DFT results

marcasite-type FeSe2 (Pnnm) | revPBE+D3 | G<sub>iso</sub>: 104 GPa | isotropic Young's modulus: 249 GPa | isotropic Poisson's ratio: 0.193 | elastic constant C<sub>11</sub>: 242 GPa | elastic constant C<sub>12</sub>: 50.3 GPa | elastic constant C<sub>13</sub>: 98.1 GPa
CaTi2O4-type Cr<sub>2</sub>MgO<sub>4</sub> | DFT (r2SCAN) | G<sub>iso</sub>: 106 GPa | isotropic Young's modulus: 272 GPa | isotropic Poisson's ratio: 0.279 | elastic constant C<sub>11</sub>: 395 GPa | elastic constant C<sub>12</sub>: 124 GPa | elastic constant C<sub>13</sub>: 78.1 GPa
NaCl-type TmTe, valence configuration includes 4f | PBE0 | G<sub>iso</sub>: 26.6 GPa | isotropic Young's modulus: 64.7 GPa | isotropic Poisson's ratio: 0.217 | elastic constant C<sub>11</sub>: 93.3 GPa | elastic constant C<sub>12</sub>: 10.5 GPa | elastic constant C<sub>13</sub>: 10.5 GPa; vs measured: C11 102 GPa, C12 6 GPa
kosmochlor (CrNaSi<sub>2</sub>O<sub>6</sub>) | vdW-DF3-opt2 | G<sub>iso</sub>: 72.5 GPa | isotropic Young's modulus: 182 GPa | isotropic Poisson's ratio: 0.253 | elastic constant C<sub>11</sub>: 224 GPa | elastic constant C<sub>12</sub>: 89.7 GPa | elastic constant C<sub>13</sub>: 58.5 GPa
CsMnBr3 (P63/mmc) | r²SCANh | G<sub>iso</sub>: 6.23 GPa | isotropic Young's modulus: 16.4 GPa | isotropic Poisson's ratio: 0.321 | elastic constant C<sub>11</sub>: 28.1 GPa | elastic constant C<sub>12</sub>: 9.7 GPa | elastic constant C<sub>13</sub>: 5.4 GPa
trigonal Pb<sub>5</sub>Ge<sub>3</sub>O<sub>11</sub> (P3, trigonal) | rev-vdW-DF2 | G<sub>iso</sub>: 22.3 GPa | isotropic Young's modulus: 55.9 GPa | isotropic Poisson's ratio: 0.256 | elastic constant C<sub>11</sub>: 66.9 GPa | elastic constant C<sub>12</sub>: 25.2 GPa | elastic constant C<sub>13</sub>: 18.1 GPa; vs measured: shear modulus 23.91 GPa (trigonal, single crystal, 298 K, Hill average of single-crystal constants, adiabatic, resonance), Poisson's ratio 0.249 (trigonal, single crystal, 298 K, Hill average of single-crystal constants, adiabatic, ultrasonic pulse), C11 68 GPa (298 K, ultrasonic), C12 25.7 GPa (298 K, ultrasonic), C13 18.9 GPa (298 K, ultrasonic)
orthorhombic ZrCaO<sub>3</sub> | DFT (LDA) | G<sub>iso</sub>: 94.0 GPa | isotropic Young's modulus: 239 GPa | isotropic Poisson's ratio: 0.270 | elastic constant C<sub>11</sub>: 328 GPa | elastic constant C<sub>12</sub>: 97.1 GPa | elastic constant C<sub>13</sub>: 130 GPa; vs measured: Young's modulus 180 GPa (ceramic)
siderite (FeCO<sub>3</sub>) | HSEsol | G<sub>iso</sub>: 49.6 GPa | isotropic Young's modulus: 132 GPa | isotropic Poisson's ratio: 0.332 | elastic constant C<sub>11</sub>: 242 GPa | elastic constant C<sub>12</sub>: 125 GPa | elastic constant C<sub>13</sub>: 85.9 GPa; vs measured: shear modulus 51 GPa (siderite), Poisson's ratio 0.32 (siderite, isotropic polycrystal average), C11 229 GPa (by Brillouin spectroscopy), C12 112 GPa (by Brillouin spectroscopy), C13 75 GPa (by Brillouin spectroscopy); FeCO3 (siderite, R-3c): Young's modulus 125 GPa (film, 298 K, average, polycrystalline corrosion scale grown on carbon steel, Vickers micro-indentation)
goslarite (ZnSO<sub>4</sub>·7H<sub>2</sub>O) | rev-vdW-DF2 | G<sub>iso</sub>: 11.8 GPa | isotropic Young's modulus: 31.1 GPa | isotropic Poisson's ratio: 0.315 | elastic constant C<sub>11</sub>: 40.8 GPa | elastic constant C<sub>12</sub>: 22.5 GPa | elastic constant C<sub>13</sub>: 22.2 GPa
cubic Hf<sub>3</sub>N<sub>4</sub> (I-43d, cubic) | vdW-DF-cx | G<sub>iso</sub>: 152 GPa | isotropic Young's modulus: 382 GPa | isotropic Poisson's ratio: 0.255 | elastic constant C<sub>11</sub>: 475 GPa | elastic constant C<sub>12</sub>: 153 GPa | elastic constant C<sub>13</sub>: 153 GPa
triclinic FeGeO<sub>6</sub>H<sub>6</sub> (P1, triclinic) | revPBE+D3 (remark: D3 may have made this false) | G<sub>iso</sub>: 50.6 GPa | isotropic Young's modulus: 126 GPa | isotropic Poisson's ratio: 0.247
NaAl11O17 (P63/mmc) | vdW-DF-cx | G<sub>iso</sub>: 70.2 GPa | isotropic Young's modulus: 183 GPa | isotropic Poisson's ratio: 0.304 | elastic constant C<sub>11</sub>: 324 GPa | elastic constant C<sub>12</sub>: 126 GPa | elastic constant C<sub>13</sub>: 67.2 GPa; vs measured: Young's modulus 210 GPa (beta alumina, ceramic, nominal composition), Poisson's ratio 0.25 (β-Al2O3), C11 338 GPa (beta alumina, single crystal, inelastic neutron scattering), C12 136 GPa (beta alumina, single crystal, optical interferometry)